Compound, Symmetry, System, Functional, Calculated band gap [eV], measured
ordered CdSe0.75S0.25, P-43m, -, DFT-LDA, 0.31, -
HgCd2S3, P63mc, -, DFT (PBE), 0.37, -
O6 Si2 Zr1, C222, P = 1.5 GPa, r2SCAN meta-GGA, 5.62, -
ordered Sn0.5Si0.5O2, Cmmm, (100) plane strained biaxially by -1.5%, HSE06@PBE, 4.29, -
BN, Fmm2, -, GW (G0W0@PBE), 4.92, "BN (phase not stated): band gap = 6.4 eV (300 K, indirect)"
ordered Cd0.25Hg0.25Zn0.5S, P3m1, -, HSE06@PBE, 1.56, -
Bi1 Cl1 Te1, P6_3mc, (0001) plane strained biaxially by +1.5%, HSE06@PBE, 1.55, "Bi1 Cl1 Te1 (P63mc): band gap = 0.77 eV (an absorption edge that doping may raise slightly, at 5 K, by infrared transmission, on thin flakes)"
ordered ZrGeSe0.5S0.5, P4mm, -, DFT-LDA, 0.00, -